Computed values

Crystal  Symmetry  System  Theory  Result  expt.
mohite (dicopper tin trisulfide)  -  biaxial ε_∥ = -2%, (001) plane  DFT (PBEsol)  a-axis lattice constant 6.473 Å; lattice constant b 11.21 Å; length of lattice vector c 6.715 Å; mass density 4.931 g/cm³; average distance from each atom to its closest neighbor 2.282 Å; shortest Cu–X distance (X in the first shell) 2.252 Å  Cu2SnS3 (Cc): a = 6.66, b = 11.54, c = 6.66 Å (powder, XRD, on the paper's own axes); unstrained Cu2SnS3 (monoclinic, Cc): density 4.708 g/cm³ (single crystal, X-ray density)
InGa₇Se₈  P3m1  -  PBE+D3(BJ)  a-axis lattice constant 3.808 Å; length of lattice vector c 32.00 Å; mass density 5.101 g/cm³; average distance from each atom to its closest neighbor 2.492 Å  -